Computed values

optB88-vdW predicts that S replacing O (SO) (site 1 of 4) in gallium niobate in C2/m, no. 12 (1/24 substitution) (remark: doubtful: it includes the strain energy of another functional's geometry) has a substitution energy of 3.91 eV.

PBEsol gives the (010) surface of IrNi5 in Cm (5.1 Å film) a net moment of 0.77 μB/atom.

LDA predicts that Zr2Nb9 in C2/m has a density of states within about 0.4 eV of the Fermi level of 1.382 states/eV per atom.

r²SCAN+rVV10 predicts that As1 Ca1 Zn1 in C2/m, no. 12 has an energy of formation of -0.89 eV/atom.

PBEsol predicts that Ag2 Gd1(101) surface in I4/mmm, no. 139 (t_film = 13.7 Å) has a calculated band gap of 0.00 eV.

WC gives Ag2 Mg1 Pt5(100) surface in I4/mmm, no. 139 (t_film = 9.8 Å) (remark: doubtful: it includes the strain energy of another functional's geometry) a surface energy of 1.98 J/m2.

r2SCAN predicts that TiV14W12 in I4/mmm has a density of states within about 0.4 eV of the Fermi level of 1.040 states/eV per atom.

In experiments on SnI2 (C2/m), the ionisation energy is 5.64 eV (film, UPS). r²SCAN+rVV10 gives a sheet of SnI2 in C2/m (2 layers) an ionization energy of 5.97 eV.

PET-MAD-S 1.6 (machine-learned potential) gives HfWSi2C4 in Cm a volume of 12.3 Å³/atom.

r2SCAN gives Ni replacing Cu (NiCu) in Cs1 Cu3 O2 in P-3m1, no. 164 (1/18 substitution) a substitution energy of 0.34 eV.

As measured, GaAs (F-43m) has a = 5.654 Å (zinc blende, 300 K). r2SCAN predicts that gallium arsenide has a lattice constant a of 5.667 Å.

HSE06 predicts that As1 Ti2(001) surface in Pnma, no. 62 (t_film = 4.1 Å) has a calculated band gap of 0.00 eV.

HSE06 predicts that Al replacing Si (AlSi) (5-fold site) in Cu4 La2 Mg1 Si3 in C222, no. 21 (1/9 substitution) has a density of states within about 0.4 eV of the Fermi level of 0.377 states/eV per atom.

As measured, Zn0.75Mg0.25S (alloy, P63mc) has a band gap of 3.95 eV (film, 300 K, optical transmission). r²SCAN0 predicts that Mg1 S4 Zn3 in I-42m, no. 121 has a calculated widest gap near the Fermi level of 4.627 eV and a calculated gap between filled and empty levels of 4.627 eV.

OFR2 gives neutral antisite Ir on the Rh sublattice (IrRh) in Ir1 Rh6 Sc1 in Fm-3m, no. 225 (supercell of 32 atoms) a density of states within about 0.4 eV of the Fermi level of 0.903 states/eV per atom.

r²SCAN+SOC gives Ba1 Ga2 Si2(100) surface in Cmcm, no. 63 (t_film = 8.5 Å) a calculated band gap of 0.00 eV.

r²SCAN+rVV10 gives L12 Fe3Ge(111) surface (t_film = 8.3 Å) a calculated band gap of 0.00 eV.

PBEsol predicts that Cu4 Pd7 Ti1(10-10) surface in P-3m1, no. 164 (t_film = 3.7 Å) has a surface energy of 1.94 J/m2.

HSE06 gives Ru3Co in P-6m2 (remark: doubtful: the cells may be in different spin or electronic states, so their differences needn't come from the stated change) a density of states within about 0.4 eV of the Fermi level of 0.675 states/eV per atom, a spin polarisation near the Fermi level of -16.91 % and a largest spin moment on one atom of 2.205 μB.

SCAN gives Ca substituting for Na (site 1 of 3) in Na2ZrSe3 in C2/m (1 in 12) (remark: doubtful: it includes the strain energy of another functional's geometry) a substitution energy of -1.08 eV.

HSE06 predicts that a neutral interstitial H atom (H_i) in Al12 Fe1 Mn1 in Amm2, no. 38 (supercell of 28 atoms) has a density of states within about 0.4 eV of the Fermi level of 0.230 states/eV per atom.

optB88-vdW predicts that H-phase Ti2AlN has a density of states within about 0.4 eV of the Fermi level of 0.458 states/eV per atom.

r²SCAN+rVV10 predicts that Au6In2Sn in C2/m has a calculated band gap of 0.00 eV.

LDA gives a neutral N vacancy defect (Va_N) (next to 2 S) in Cl2 N3 S2 V1 in P-1, no. 2 (32-atom cell, chemical potentials of the pure elements) a defect formation energy of 0.43 eV.